Computed values

| Formula | Space group | Method | Average volume per atom [Å^3/atom] | experiment |
|---|---|---|---|---|
| beryllium aluminum boride (Be$_2$AlB) | Cmcm | r2SCAN | 9.1 | - |
| cobalt iron oxide (CoFeO$_3$) | Pna2$_1$ | r2SCAN | 9.9 | - |
| uranium nickel carbide (UNiC$_2$) | P4/nmm | r2SCAN | 11.2 | - |
| V2AlB6 | R-3m | r2SCAN | 8.1 | - |
| antiperovskite La3AlN | Pm-3m | r2SCAN | 26.6 | - |
| holmium scandate | Cm | r2SCAN | 12.3 | HoScO3 (Pnma): volume 12.26 Å³/atom (diffraction) |
| LuAuO2 | R-3m | PBE | 16.1 | - |
| CaF2 | P4/nmm | PBE | 13.4 | CaF2 (Fm-3m): volume 13.58 Å³/atom (diffraction) |